{"formula": "FrKNaSb", "sg": "P-3m1", "case": "on the lattice of FrRbNaSb", "xc": "PBEsol", "shear modulus (Hill average) [GPa]": 6.06, "Young's modulus (Hill average) [GPa]": 14.63, "elastic constant C11 [GPa]": 24.35, "elastic constant C12 [GPa]": 7.10, "elastic constant C13 [GPa]": 5.86}
{"formula": "HgPb3SSe3", "sg": "Pm, #6", "xc": "HSE06", "onset of strong absorption (10 per μm) [eV]": 2.355, "reflectance at 589 nm [%]": 30.27, "refractive index at 589 nm": 3.398, "extinction coefficient at 589 nm": 0.387, "refractive index at 193 nm": 1.310, "extinction coefficient at 193 nm": 1.737}
{"formula": "Au3Mo4O12", "sg": "Im-3, #204", "case": "(001) plane strained biaxially by -2%", "xc": "r2SCAN", "density of states within about 0.4 eV of the Fermi level [states/eV per atom]": 0.292, "energy relative to the unstrained cell [meV/atom]": 14.51, "mean in-plane stress, positive in tension [GPa]": -9.701}
{"formula": "BiIn4Te3", "sg": "I4/mmm, #139", "xc": "HSE06", "density of states within about 0.2 eV of the Fermi level [states/eV per atom]": 0.331}
{"formula": "Ni5Al", "sg": "Cmmm, #65", "xc": "PBEsol", "energy of formation [eV/atom]": -0.29}
{"formula": "TaTiNbMo5", "sg": "I4mm", "xc": "PET-OMat-S (machine-learned potential)", "volume [Å³/atom]": 16.3}
{"formula": "Hf3Ta4TiSi4", "sg": "Amm2", "case": "-1% biaxial strain in the (001) plane", "xc": "r²SCAN+SOC", "density of states within about 0.4 eV of the Fermi level [states/eV per atom]": 0.506}
{"formula": "Li2GeTe3", "sg": "P1", "xc": "PBEsol", "mean electron mass [m_e]": 0.50}
{"formula": "Ni3Ta", "sg": "Pmmn, #59", "xc": "r2SCAN", "energy of formation [eV/atom]": -0.33}
{"formula": "Hg9BeMg2S6Te6", "sg": "Cm, #8", "xc": "PBEsol", "volume [Å³/atom]": 28.3}
{"formula": "Cd4HgS4Te", "sg": "Imm2", "xc": "WC", "remark": "doubtful", "hole mass (harmonic mean over directions) [m_e]": 0.160}
{"formula": "KO (potassium peroxide)", "sg": "P63/mmc, #194", "xc": "PBEsol", "remark": "without LO-TO splitting", "top optical phonon [cm-1]": 808, "measured": "KO (Cmce): highest zone-centre phonon = 762 cm⁻¹ (powder, Raman)"}